monoclinic Ag2P2O7 in C2/m, #12 by DFT (r2SCAN) → bulk modulus 86 GPa
tetragonal ordered Mg0.5Zn0.5S in P-4m2, #115 by hybrid DFT (HSE06) → computed least direct gap 3.86 eV
monoclinic ordered KTe0.5Se1.5 in P2_1/c, #14, neutral missing Se atom, under selenium-rich conditions by DFT (r2SCAN) → formation energy 0.82 eV
orthorhombic CeMg3Pt2 in Pmc2_1, #26 by DFT (r2SCAN) (remark: the magnetic order is undecided) → net magnetic moment 0.18 μB/atom
hexagonal magnesium boron nitride in P6_3/mmc, #194 by hybrid DFT (HSE06) → computed band gap 2.53 eV
Mn5Ga3 in Cmmm by DFT (r2SCAN) → formation energy -0.18 eV/atom
tetragonal SrCu2Ge2 in I4/mmm, #139 by DFT (r2SCAN) → net magnetic moment 0.00 μB/atom
monoclinic BaW2O6 in C2/m, #12 by hybrid DFT (HSE06) → complexity factor of the electrons in HSE06 5, electron mass in HSE06, in the lightest direction 1.48 mₑ, electron mass in HSE06, in the heaviest direction 24.51 mₑ, least vertical distance from the electrons' band to the next, near its edge, in HSE06 0.52 eV, assured complexity factor of the electrons in HSE06 3.9, assured density-of-states mass of the electrons in HSE06 5.41 mₑ
monoclinic Mg2V4O9 in Cc, #9 by r2SCAN+U → net magnetic moment 0.40 μB/atom
cubic Cu7Au(100) surface in Fm-3m, #225 by DFT (r2SCAN) → surface energy 1.57 J/m2
Cs3Fe2F9 in P63/mmc by r2SCAN+U → density 4.40 g/cm³, energy above competing phases 0 meV/atom
tetragonal Ag3MnF7 in P4/mbm, #127 by hybrid DFT (HSE06) → computed band gap 3.00 eV
monoclinic CaBiO2Cl in P2_1/m, #11 by G₀W₀@r2SCAN → computed band gap by G0W0 5.33 eV
tetragonal ZrNi2Rh in P4/mmm, #123 by DFT (r2SCAN) → computed band gap 0.00 eV
beta-gallium(III) oxide(100) surface in C2/m, #12 by DFT (r2SCAN) → adsorption energy of H2O on a metal or metalloid ion -0.65 eV, adsorption energy of NH3 on a metal or metalloid ion -0.82 eV, adsorption energy of H2O on a metal or metalloid ion less that of NH3 0.17 eV
tetragonal Ga4GeSb2Te in I-4, #82 by r2SCAN+rVV10 → bulk modulus 56 GPa
monoclinic Y2Zr2N3 in C2/m, #12 by DFT (r2SCAN) → lowest plasma frequency of any direction 2.40 eV, highest plasma frequency of any direction 3.07 eV, plasma frequency along a 2.58 eV, plasma frequency along b 3.07 eV, plasma frequency along c 2.46 eV, root-mean-square Fermi velocity 3.65 10⁵ m/s
tetragonal Nd2ScSi2 in P4/mbm, #127 by DFT (r2SCAN) → volume 24.2 Å³/atom
rhombohedral ZnAlBiTe in R3m, #160 by hybrid DFT (HSE06) → computed band gap 1.03 eV
CdGaSbSe in R3m by hybrid DFT (HSE06) → computed least direct gap 0.97 eV
monoclinic thulium disilicate in C2/m, #12 by DFT (r2SCAN) → volume 12.6 Å³/atom; vs measured: volume = 12.69 Å³/atom (293 K, diffraction)
MgZnSn2As4 in I-4 by r2SCAN+rVV10 → elongation of the equilibrium shape 1.04, flatness of the equilibrium shape 1, share of the equilibrium shape on its main form of face 32 %, mean surface energy of the equilibrium shape 0.815 J/m², formation energy of a 5 nm particle -0.151 eV per atom, sphericity of the equilibrium shape 0.96
orthorhombic PbHfS3 in Pnma, #62 by hybrid DFT (HSE06) → complexity factor of the holes in HSE06 1.8, hole mass in HSE06, in the lightest direction 0.66 mₑ, hole mass in HSE06, in the heaviest direction 1.51 mₑ, least vertical distance from the holes' band to the next, near its edge, in HSE06 0.06 eV, assured complexity factor of the holes in HSE06 1.8, assured density-of-states mass of the holes in HSE06 1.25 mₑ
Cd4OS3 in Pmn21 by HSE06+D3 → computed band gap 1.84 eV